Simulation summary

Calculations on β-manganese(II) sulfide with r2SCAN+rVV10 yield an average volume per atom of 21 Å³/atom. When it is measured, the volume is 21.95 Å³/atom (diffraction).

With r2SCAN+rVV10, we obtain for TiCuSn in P63mc an average volume per atom of 17 Å³/atom.

Calculations on Sc2ZrSb2Te in P63/mmc with r2SCAN meta-GGA yield an average volume per atom of 25 Å³/atom.

With r2SCAN meta-GGA, we obtain for GePoO4 in I41/a an average volume per atom of 12 Å³/atom.